Computed values

HfZr2N3 (P-3m1), -1.2% uniaxial strain along [11-20]
functional: PET-OMAD-S (machine-learned potential)
energy relative to the unstrained cell: 1.633 meV/atom
uniaxial stress, positive in tension: -3.740 GPa

GaIn$_{2}$BN$_{4}$ (Cm, no. 8), at 4 GPa
functional: PBE
mean electron effective mass: 0.10 m_e

TlGaSSe, sheet
functional: PBEsol
remark: doubtful
electron affinity: 4.19 eV

InGa$_{2}$B$_{3}$N$_{6}$ (P3m1, no. 156)
functional: PET-MAD-S 1.6 (machine-learned potential)
bulk modulus: 227 GPa

Ca$_{2}$ZnN$_{2}$ (calcium zinc nitride) (I4/mmm, no. 139)
functional: PBE
lowest optical phonon at the zone centre (negative if imaginary): 154.6 cm⁻¹

CoNiSi (cobalt nickel silicide) (F$\bar{4}$3m, no. 216)
functional: PBE
net magnetic moment: 0.46 μB/atom

AlBNP (P$\bar{6}$m2, no. 187)
functional: r2SCAN+D3(BJ)
lattice constant a: 3.150 Å
lattice constant c: 7.262 Å
density: 2.202 g/cm³
mean distance to the nearest neighbour: 1.819 Å

Y$_{3}$AlO$_{6}$ (yttrium aluminum oxide) (R3, no. 146), using the In$_{3}$AlO$_{6}$ cell parameters
functional: PBE
mean distance to the nearest neighbour: 1.993 Å
mean distance from the Y site to its 6 nearest neighbours: 2.252 Å

Cr$_{2}$HF (P$\bar{4}$m2, no. 115), at 6 GPa
functional: PBE
remark: not the ground state
volume: 9.5 Å³/atom

NaAg7O4 (R-3m)
functional: PBEsol
calculated band gap: 0.69 eV

Cu$_{2}$ZnSnS$_{3}$Se (P1, no. 1), +1.2% uniaxial deformation along [010]
functional: PBE0
calculated smallest direct gap: 1.860 eV

ZrNiSi$_{2}$ (zirconium nickel silicide) (Pmn2$_{1}$, no. 31), (010)-plane biaxial strain: -1.5%
functional: AM05
density of states within about 0.2 eV of the Fermi level: 0.285 states/eV per atom

BaSr$_{2}$Sn$_{3}$O$_{6}$ (barium strontium tin oxide) (C2, no. 5)
functional: revPBE
formation energy: -1.83 eV/atom

PtCuAl$_{2}$ intermetallic (P2/m, no. 10), (001)-plane biaxial strain: -3%
functional: EAM (force field)
remark: doubtful: it relaxed to a cell whose proportions differ from the given one's by over 8%
volume: 13.8 Å³/atom

Na2CoGeO4 (Pmn21), +2% biaxial strain in the (100) plane, other dimensions held
functional: PBEsol
mean distance to the nearest neighbour: 1.926 Å
shortest distance from Ge to its first shell of neighbours: 1.772 Å
longest distance from Ge to its first shell of neighbours: 1.800 Å

CdZnO2 (P-4m2)
functional: PBEsol
remark: doubtful: it includes the strain energy of another functional's geometry
formation energy: -1.20 eV/atom

Pd$_{2}$Fe$_{3}$ intermetallic (I4/mmm, no. 139)
functional: PBE
calculated band gap: 0.00 eV

Cr$_{2}$AuPb$_{2}$ intermetallic (I4$_{1}$/amd, no. 141)
functional: PBE
volume: 23.2 Å³/atom

2H-Si, under biaxial strain of +1% in the (10$\bar{1}$0) plane, other dimensions fixed
functional: SCC-DFTB (tight binding)
lowest optical phonon at the zone centre (negative if imaginary): 127.9 cm⁻¹

Rb$_{12}$IClBr$_{10}$ (C2/m, no. 12), at 3 GPa
functional: PBEsol
calculated band gap: 4.19 eV

Ag$_{2}$O (silver oxide) (Fm$\bar{3}$m, no. 225)
functional: PBEsol
volume: 15.0 Å³/atom
experiment: Ag2O (Pn-3m): volume 17.50 Å³/atom (diffraction)

Ag (Fm-3m), at 9 GPa
functional: WC
calculated band gap: 0.00 eV
experiment: Ag (Fm-3m) at ambient pressure: band gap 0 eV (a metal, no gap)

Li$_{2}$CO$_{3}$ (P6$_{3}$/mmc, no. 194)
functional: mBJ
remark: doubtful
hole mass (harmonic mean over directions): 1.832 m_e

YIn$_{2}$AlN$_{4}$ (yttrium indium aluminum nitride) (I4/mmm, no. 139)
functional: PBE
volume: 12.5 Å³/atom